{"formula": "Co2Al5 intermetallic", "sg": "P6_3/mmc", "xc": "AM05", "remark": "doubtful: the average over energy may be far from the value at the Fermi level itself, and can even change the other way", "N(E) within ~0.4 eV of EF [states/eV per atom]": 0.286}
{"formula": "titanium molybdenum nitride TiMoN", "sg": "P3m1", "case": "(11-20) surface, film thickness 7.5 Å", "xc": "r2SCAN", "N(E) within ~0.2 eV of EF [states/eV per atom]": 0.577}
{"formula": "CdZn4S4Se", "sg": "R3m", "xc": "PET-OMAD-S (machine-learned potential)", "volume per atom [A^3/atom]": 21}
{"formula": "ordered NiSe0.5S0.5", "sg": "P-6m2", "case": "(11-20) surface, film thickness 7.1 Å", "xc": "PBE", "average nearest-neighbor distance [Å]": 2.254, "film thickness measured between the outermost atomic centers [Å]": 7.517, "minimum interatomic distance [Å]": 2.209}
{"formula": "Sr2TiRuO6", "sg": "P4/mmm", "xc": "PBE", "N(E) within ~0.4 eV of EF [states/eV per atom]": 0.375}
{"formula": "body-centered cubic Mo", "case": "substitutional Pb atom, dopant: Pb, 6.25%", "xc": "PBEsol", "N(E) within ~0.4 eV of EF [states/eV per atom]": 0.649}
{"formula": "niobium tungsten selenide NbWSe4", "sg": "C2/m", "case": "2D slab, 2L", "xc": "r2SCAN+rVV10", "vacuum work function [eV]": 5.6}
{"formula": "ordered Sn0.5Ge0.5", "sg": "P3m1", "xc": "LDA+SOC", "N(E) within ~0.4 eV of EF [states/eV per atom]": 0.149}
{"formula": "ordered GaSe0.75S0.25", "sg": "P3m1", "case": "Si at the Ga position (site 3 of 4), dopant: Si, 25%", "xc": "PBE0", "remark": "doubtful", "computed maximum gap around the Fermi energy [eV]": 0.619, "M_tot per cell [Bohr magnetons]": 0.250, "largest local magnetic moment (spin contribution) [Bohr magnetons]": 0.064}
{"formula": "alpha′-CoFe", "case": "Pd at the Co position, dopant: Pd, 25%", "xc": "AM05", "M_tot per cell [Bohr magnetons]": 17.02, "largest local magnetic moment (spin contribution) [Bohr magnetons]": 2.813}
{"formula": "chalcopyrite CuInSe2", "sg": "I-42d", "case": "(110) surface, film thickness 4.1 Å", "xc": "PBEsol", "ionisation energy [eV]": 5.3, "measured": "CuInSe2 (I-42d): ionisation energy 5.65 eV (single crystal, (011) face, photoelectron spectroscopy)"}
{"formula": "Ga2Al2SbAs3", "sg": "Amm2", "case": "neutral As antisite on the Sb site, 48-atom host supercell, chemical potentials taken from the elemental phases", "xc": "r2SCAN", "E_f [eV]": -0.9}
{"formula": "rhodium telluride Rh3Te4", "sg": "C2/m", "case": "(001) surface, film thickness 17.8 Å", "xc": "PBEsol", "vacuum work function [eV]": 4.8}
{"formula": "In3P2As", "sg": "Imm2", "xc": "HSE06@PBE", "computed minimum direct energy gap [eV]": 1.091}
{"formula": "zincblende CdSe", "case": "(110) surface, film thickness 6.6 Å", "xc": "revPBE", "remark": "doubtful: it includes the strain energy of another functional's geometry", "surface energy σ [J/m2]": 0.2}
{"formula": "Fe3Co3NiPd2 intermetallic", "sg": "P31m", "xc": "MACE-MPA-0 (machine-learned potential)", "E_form [eV atom⁻¹]": 0.1}
{"formula": "InAlGa2O6", "sg": "Cm", "xc": "PBE", "density [g cm⁻³]": 5.470, "average nearest-neighbor distance [Å]": 1.901, "cell length a [Å]": 12.58, "b-axis length [Å]": 3.128, "c [Å]": 5.979, "conventional unit-cell parameter β [deg]": 103.3}
{"formula": "Ti3O5", "sg": "Cmcm", "case": "(001) surface, 9.9 Å film", "xc": "PBEsol", "surface energy σ [J/m2]": 1.1}
{"formula": "4H-SiC", "sg": "P6_3mc", "case": "(10-10) surface, 8.1-Å-thick slab passivated with hydrogen", "xc": "PET-MAD-S 1.6+D3(BJ) (machine-learned potential)", "surface energy γ relative to the bulk crystal and gas-phase H2 [J/m2]": 0.290}
{"formula": "magnesium copper tin antimonide Mg2Cu2SnSb", "sg": "Pmn2_1", "case": "(100) surface, film thickness 8.7 Å", "xc": "r2SCAN+D3(BJ)", "remark": "doubtful: it includes the strain energy of another functional's geometry", "surface energy σ [J/m2]": 1.2}
{"formula": "Al6N3As2P", "sg": "P31m", "xc": "RPBE+D3", "remark": "doubtful: it includes the strain energy of another functional's geometry", "E_mix (ref. Al2NP and Al2NAs, both P3m1) [meV atom⁻¹]": 1.272}
{"formula": "Ga2AsN", "sg": "P-4m2", "xc": "PET-MAD-S 1.6 (machine-learned potential)", "compression modulus [GPa]": 107}
{"formula": "HfSiC2", "sg": "R3m", "case": "Ga at the Si position, 1 in every 7 substituted", "xc": "r2SCAN", "remark": "doubtful: the k-points may have missed a band edge, or a crossing of bands", "computed maximum gap around the Fermi energy [eV]": 1.643, "computed ε(lowest unoccupied) − ε(highest occupied) [eV]": 0.000}
{"formula": "ordered Hf0.5Zr0.5O2", "sg": "P2_1", "case": "(100) surface, film thickness 10.1 Å", "xc": "HSE06", "computed minimum direct energy gap [eV]": 4.957}
{"formula": "VNbO4", "sg": "I-4m2", "case": "(100) surface, 3.9 Å film", "xc": "PBEsol", "surface energy σ [J/m2]": 0.6}
{"formula": "tetragonal SrZrO3", "sg": "I4/mcm", "xc": "SevenNet-0 (machine-learned potential)", "volume per atom [A^3/atom]": 14, "measured": "SrZrO3 (Pnma): volume 13.79 Å³/atom (diffraction)"}
{"formula": "magnesium cadmium zinc oxide MgCdZn2O4", "sg": "Amm2", "case": "(010) surface, film thickness 8.0 Å", "xc": "HSEsol", "computed minimum direct energy gap [eV]": 0.602}
{"formula": "lithium indium telluride LiInTe2", "sg": "P3m1", "case": "(11-20) surface, film thickness 6.8 Å", "xc": "PBEsol", "ionisation energy [eV]": 5.4}
{"formula": "hafnium cobalt nickel silicide HfCoNiSi2", "sg": "I-4m2", "case": "(100) surface, film thickness 5.6 Å", "xc": "PBE", "N(E) within ~0.2 eV of EF [states/eV per atom]": 0.927, "spin polarization near EF [%]": -10.13, "largest local magnetic moment (spin contribution) [Bohr magnetons]": 0.369}
{"formula": "SrZn2Sb2", "sg": "P-3m1", "case": "(11-20) surface, 6.7 Å film", "xc": "PBEsol", "average nearest-neighbor distance [Å]": 2.769, "film thickness measured between the outermost atomic centers [Å]": 4.853, "minimum interatomic distance [Å]": 2.627}
{"formula": "antiferrodistortive SrTiO3", "case": "(100) surface, film thickness 11.1 Å", "xc": "PBE", "computed bandgap [eV]": 2.5, "measured": "bulk SrTiO3 (I4/mcm): band gap 3.2 eV (single crystal, 4.2 K, spectroscopic ellipsometry)"}
{"formula": "lead bromide PbBr2", "sg": "P6_3mc", "case": "neutral Br vacancy (site 1 of 2), 24-atom supercell", "xc": "rev-vdW-DF2", "remark": "doubtful: the moment doesn't fit the electron count, so bands are partly filled on this k-mesh", "computed maximum gap around the Fermi energy [eV]": 1.780, "computed ε(lowest unoccupied) − ε(highest occupied) [eV]": 0.000, "measured": "undoped PbBr2 (Pnma): band gap 4.1 eV (8 K, two-photon excitation spectroscopy)"}